L10 iron platinum
functional: DFT-PBEsol
average volume per atom: 13.4 Å3/atom
lab value: volume = 13.80 Å³/atom (diffraction)

Pb3Si3N8 (P-6)
functional: MACE-MPA-0 (machine-learned potential)
average volume per atom: 14.4 Å3/atom

LiFeHf2O6 (Amm2, #38)
functional: DFT-PBEsol
remark: not the ground state
average volume per atom: 13.4 Å3/atom

Mo2Al (Fm-3m, #225)
functional: DFT-PBE
average volume per atom: 17.7 Å3/atom

Mo6AlGa (Pm-3, #200)
functional: DFT-PBE
average volume per atom: 15.3 Å3/atom

Ir2NiCuAl4 (Cmmm), +2.4% uniaxial strain along [010]
functional: DFT-PBE
average volume per atom: 13.3 Å3/atom

WMoS4 (P-6m2, #187)
functional: GFN1-xTB (tight binding)
remark: doubtful: it relaxed to a cell whose proportions differ from the given one's by over 8%
average volume per atom: 17.3 Å3/atom

Si2GeSn (P3m1), +0.5% uniaxial strain along [0001]
functional: MACE-MPA-0 (machine-learned potential)
average volume per atom: 24.7 Å3/atom

In2GaAlO6 (P-6m2, #187), at 2 GPa
functional: DFT (LDA)
average volume per atom: 10.8 Å3/atom

SnCdO2 (Cm, #8), ordered Cm structure with 33% unlike-atom pairs
functional: PBE+D3(BJ)
average volume per atom: 19.3 Å3/atom

GaAl2As3 (P3m1, #156), -2.4% (0001) biaxial strain
functional: GFN1-xTB (tight binding)
average volume per atom: 21.7 Å3/atom

Ti3NiSi4 (Pmc2_1, #26), -0.5% (001) biaxial strain
functional: DFT-PBE
average volume per atom: 14.3 Å3/atom

CaPbTi2O6 (P4/mmm)
functional: PBEsol+U
average volume per atom: 11.9 Å3/atom

Mn4Zn3Pd (Im-3m, #229)
functional: MACE-MPA-0 (machine-learned potential)
average volume per atom: 14.3 Å3/atom

L10 NiFe (P4/mmm), -1.5% biaxial strain in the (001) plane
functional: EAM (force field)
average volume per atom: 10.2 Å3/atom
lab value: unstrained NiFe (P4/mmm): volume = 11.49 Å³/atom (diffraction)

CaCdGe (P-62m, #189)
functional: DFT-PBEsol
average volume per atom: 22.4 Å3/atom

high tridymite (silica)
functional: BKS (force field)
average volume per atom: 16.9 Å3/atom
lab value: volume = 15.23 Å³/atom (diffraction)

Hf2GeSiO8 (I-4m2, #119)
functional: DFT-PBEsol
average volume per atom: 11.2 Å3/atom

Pb2ZrTiO6 (Pmm2)
functional: DFT-PBEsol
average volume per atom: 13.8 Å3/atom

In2Ga2P3Sb (P3m1)
functional: GFN1-xTB (tight binding)
average volume per atom: 25.5 Å3/atom

PdBi2 (Pnnm, #58)
functional: MACE-MPA-0 (machine-learned potential)
average volume per atom: 27.3 Å3/atom
lab value: PdBi2 (I4/mmm): volume = 24.46 Å³/atom (diffraction)

NaNbO3 (R3m), -0.8% uniaxial strain along [0001]
functional: MACE-MPA-0+D3(BJ) (machine-learned potential)
average volume per atom: 12.8 Å3/atom
lab value: unstrained NaNbO3 (Pbcm): volume = 11.88 Å³/atom (diffraction)

NaBaIn2GaP4 (P-42m, #111), [001] axis strained uniaxially by -4.5%
functional: PET-MAD-S 1.6 (machine-learned potential)
average volume per atom: 27.3 Å3/atom

Y3Cr7B2 (P63/mmc)
functional: DFT-PBE
average volume per atom: 14.5 Å3/atom

Sr2CoWO6 (strontium cobalt tungstate) (Fm-3m, #225), at 2 GPa
functional: DFT-PBE
average volume per atom: 12.5 Å3/atom
lab value: Sr2CoWO6 (P21/c) at ambient pressure: volume = 12.39 Å³/atom (diffraction)

RuCoIrPtSi8 (Pmm2), -1.2% biaxial strain in the (001) plane
functional: DFT-PBEsol
average volume per atom: 14.5 Å3/atom

Ti4Si3Ge (C2/m)
functional: PET-OMat-S (machine-learned potential)
average volume per atom: 15.1 Å3/atom

6H-ZnS (P63mc), -4.5% uniaxial strain along [0001]
functional: PET-OMAD-S (machine-learned potential)
average volume per atom: 18.8 Å3/atom
lab value: unstrained ZnS (4-layer polytype, P63mc): volume = 19.81 Å³/atom (diffraction)

ilmenite-type SnMnO3, at 7.5 GPa
functional: rigid-ion Morse (force field)
average volume per atom: 11.6 Å3/atom
lab value: SnMnO3 (R-3) at ambient pressure: volume = 12.02 Å³/atom (diffraction)

TaNb4C5 (C2/m, #12), [010] axis strained uniaxially by -3%
functional: PET-OMAD-S (machine-learned potential)
average volume per atom: 10.9 Å3/atom

Sc3InN4 (C2/m, #12), +1.6% (100) biaxial strain
functional: SevenNet-l3i5+D3(BJ) (machine-learned potential)
average volume per atom: 11.9 Å3/atom

MoReTe4 (P-6m2), at 0.5 GPa
functional: rVV10
average volume per atom: 26.5 Å3/atom